| compound | symmetry | case | experiment | functional | remark | result |
|---|---|---|---|---|---|---|
| D022 TaAl3 | I4/mmm | -1.5% biaxial strain in the (100) plane | unstrained TaAl3 (I4/mmm): band gap = 0 eV (metallic, no gap) | rSCAN | - | calculated band gap 0.00 eV |
| AgF2Na | P21/m, No. 11 | +1% strain applied along the [100] axis | - | HSE06 | - | calculated band gap 2.67 eV |
| Cu5F8In | I-4, No. 82 | - | - | vdW-DF2 | doubtful: it relaxed to a cell whose proportions differ from the given one's by over 8% | volume 13.5 Å³ per atom |
| GaO6PS | P312, No. 149 | - | - | LDA | - | mean electron mass 0.58 electron masses |
| PtSiZr | Pnma, No. 62 | - | - | PBEsol | - | bulk modulus 200 GPa |
| Ag2CdPt | P4mm, No. 99 | - | - | PBEsol | - | density of states within about 0.2 eV of the Fermi level 0.283 states/eV per atom; mean Fermi velocity 10.18 10⁵ m/s; shear modulus (Hill average) 43.09 GPa; Young's modulus (Hill average) 116.8 GPa; elastic constant C11 203.2 GPa; elastic constant C12 80.67 GPa |
| NaO9Rb2Ta3 | P-3m1, No. 164 | - | - | r²SCAN-L | - | mean electron mass 0.43 electron masses |
| AuCa4Zn | P4/mmm, No. 123 | - | - | r2SCAN | - | volume 29.8 Å³ per atom |
| Ge2MgSc | P4/mmm, No. 123 | - | - | LDA | doubtful | mean Fermi velocity 6.594 10⁵ m/s |
| AlAsCd2N4 | Pmn21, No. 31 | - | - | r2SCAN | doubtful | static permittivity 10.8 |
| GaInO6Sc2 | P-3m1, No. 164 | - | - | HSE06 | - | energy of formation -2.57 eV per atom |
| AsF6NS2 | C2/m, No. 12 | external pressure of 1.5 GPa | - | HSE06+D3(BJ) | - | calculated smallest direct gap 3.301 eV |
| Hf2S3SnTe3 | P3m1, No. 156 | - | - | r²SCAN+rVV10 | - | lowest optical phonon at the zone centre (negative if imaginary) 16.87 cm⁻¹ |
| Ag3Ge | Pm-3m, No. 221 | - | - | r2SCAN | - | bulk modulus 97 GPa |
| PdZn3 | I4/mmm, No. 139 | - | - | PBEsol | - | volume 13.7 Å³ per atom |
| CaGaLaPd | F-43m, No. 216 | - | - | PBEsol | - | bulk modulus 61 GPa |
| Re3S6Te2Ti | P3m1, No. 156 | - | - | HSE06+D3(BJ) | - | net moment 0.14 μB per atom |
| Hf2MnPt4V | Cmmm, No. 65 | constrained to the Mo2MnVPt4 lattice | - | r2SCAN | - | density of states within about 0.2 eV of the Fermi level 0.525 states/eV per atom; spin polarisation near the Fermi level -17.25 %; largest spin moment on one atom 3.693 μB |
| GeS2 | I-42d | - | - | r2SCAN | without LO-TO splitting | top optical phonon 404 cm⁻¹ |
| PtSi2 | Fm-3m | - | - | HSE06 | - | density of states within about 0.4 eV of the Fermi level 0.222 states/eV per atom |
| Al2Hg | Fm-3m, No. 225 | - | - | PET-OMat-S (machine-learned potential) | without LO-TO splitting | top optical phonon 204 cm⁻¹ |
| CCa2Os2Si2 | C2/m, No. 12 | - | - | r2SCAN | - | density 7.209 g/cm³; mean distance to the nearest neighbour 2.254 Å; lattice constant a 10.95 Å; lattice constant b 4.078 Å; lattice constant c 7.119 Å; β of the conventional cell 130.0 ° |
| As3CuTi2 | P-4m2, No. 115 | constrained to the CuHf2As3 lattice | - | N12 | - | density of states within about 0.2 eV of the Fermi level 0.601 states/eV per atom |
| Hg3MgSSe2Te | Cm, No. 8 | - | - | rMGGAC | - | calculated band gap 1.14 eV |
| AsAu | I4/mmm, No. 139 | - | - | optB88-vdW | - | density of states within about 0.2 eV of the Fermi level 0.382 states/eV per atom; mean Fermi velocity 9.840 10⁵ m/s |
| InP | - | ε_biax = -2.25% in the (110) plane | - | PBEsol | - | energy relative to the unstrained cell 10.53 meV/atom; mean in-plane stress, positive in tension -2.961 GPa |
| AlInSbBi | Pmm2 | -2.4% biaxial strain in the (010) plane | - | LDA | - | volume 31.7 Å³ per atom |
| FeRuSiZr | F-43m, No. 216 | - | - | AM05 | doubtful: the gap is so narrow that the bands may be inverted | mean electron mass 0.54 electron masses |
| In2Al2NP3 | Amm2 | - | - | PBEsol | - | lowest optical phonon at the zone centre (negative if imaginary) 48.03 cm⁻¹ |
| Hf3MoW2N6 | R32 | - | - | PBEsol | doubtful: the cell and its end members may not have kept one structure | energy of mixing from HfWN2 and HfMoN2 in the P-6m2 structure -5.433 meV/atom |
| HfPtSi | Pnma, No. 62 | - | volume = 15.91 Å³/atom (diffraction) | PBEsol | - | volume 15.7 Å³ per atom |
| HgSeTe4Zn4 | Cm, No. 8 | ε_biax = +0.75% in the (001) plane | - | Stillinger-Weber (force field) | - | energy relative to the unstrained cell 0.722 meV/atom; mean in-plane stress, positive in tension 0.556 GPa |